Simulation summary

Q: What does TPSS give for KAu2P (space group I-42d) (remark: doubtful)?
A: The volume is 31.5 Å³ per atom.

Q: What does PET-OMat-S (machine-learned potential) give for CoAg4Cu5 (space group P3m1)?
A: The volume is 14.3 Å³ per atom.

Task: estimate the DFT-PBEsol result for AuRhS2 (space group P2/c).
Answer: volume 18.0 Å³ per atom

Experimentally, Co3Y (R-3m) has a volume of 14.79 Å³/atom (diffraction).
Q: What does DFT-PBEsol give for rhombohedral Co$_3$Y (space group R$\bar{3}$m, #166)?
A: The volume is 13.9 Å³ per atom.

Q: What does r2SCAN+D3(BJ) give for rhombohedral As$_2$BaO$_4$ (space group R$\bar{3}$m, #166)?
A: The volume is 16.8 Å³ per atom.

Task: estimate the DFT-PBEsol result for monoclinic As$_3$BIn$_3$N (space group Cm, #8).
Answer: volume 21.1 Å³ per atom

Task: estimate the DFT (r2SCAN) result for YNaSn2S4 (space group P2/m).
Answer: volume 23.6 Å³ per atom

Task: estimate the EAM (force field) result for trigonal Al$_2$CoCuNi (space group P3m1, #156) (under 9 GPa pressure).
Answer: volume 13.7 Å³ per atom

Task: estimate the DFT (r2SCAN) result for triclinic Au$_2$CaLa$_3$Si$_2$ (space group P1, #1).
Answer: volume 26.9 Å³ per atom

Q: What does DFT (LDA) give for TlSe-type In$_{0.5}$Ga$_{0.5}$Se (space group I4/mcm, #140) (under 2 GPa pressure)?
A: The volume is 22.5 Å³ per atom.

Task: estimate the DFT-PBEsol result for cubic F$_6$K$_2$NaU (space group Fm$\bar{3}$m, #225).
Answer: volume 18.3 Å³ per atom

When unstrained LaF3 (P63/mmc) is measured, the volume is 13.70 Å³/atom (diffraction).
Q: What does DFT-PBEsol give for hexagonal lanthanum fluoride (LaF$_3$) (space group P6$_3$/mmc, #194) (+1% [0001] uniaxial strain)?
A: The volume is 13.5 Å³ per atom.

Task: estimate the r2SCAN+rVV10 result for cubic Nb$_3$Ru (space group Pm$\bar{3}$n, #223) (+0.5% [111] uniaxial strain).
Answer: volume 16.9 Å³ per atom

Task: estimate the DFT (r2SCAN) result for ZrTiIr4Cu2 (space group P4/mmm) (at 4 GPa).
Answer: volume 14.2 Å³ per atom

Q: What does DFT-PBEsol give for monoclinic Cl$_2$NiOPt (space group C2/c, #15)?
A: The volume is 18.0 Å³ per atom.

Task: estimate the r2SCAN+D3(BJ)-ATM result for triclinic C$_4$H$_{12}$F$_4$O$_2$Se$_2$Sn$_2$ (space group P$\bar{1}$, #2) (under 0.5 GPa pressure).
Answer: volume 11.5 Å³ per atom